1. C4H5F3O3 in P-1, at 6 GPa: HSE06+D3 maximum first-shell bond length around carbon 1.522 Å, volumetric change -19.01 %
2. WPd8 in I4/mmm: GFN1-xTB (tight binding) G_H 46.42 GPa, isotropic Young's modulus in the Voigt–Reuss–Hill (VRH) scheme 126.7 GPa, elastic tensor component C11 216.2 GPa, elastic tensor component C12 114.2 GPa, elastic tensor component C13 135.5 GPa, elastic tensor component C33 198.2 GPa
3. Ga₂InP₂Sb in Imm2, under biaxial strain of +1.5% in the (010) plane: r²SCAN calculated band gap E_g 0.28 eV
4. MgHfN2 in I41/amd: HSEsol calculated band gap E_g 1.69 eV
5. cubic BaO₃Pb in Pm3̄m: GGA-PBEsol mean atomic volume 15.7 Å³ per atom [measured: BaO3Pb (C2/m): volume 15.47 Å³/atom (diffraction)]
6. MnV₄ in I4/m: LDA DOS near E_F (about ±0.2 eV) 1.094 states/eV per atom
7. C₄H₈I₄Sn in P4̄2₁c, under biaxial strain of +1.5% in the (110) plane, other dimensions fixed: DD-r2SCANH calculated band gap E_g 5.68 eV
8. Br₆In₂RbY in R3, under biaxial strain of +0.8% in the (101̄0) plane: HSE06 calculated minimum vertical band gap 4.224 eV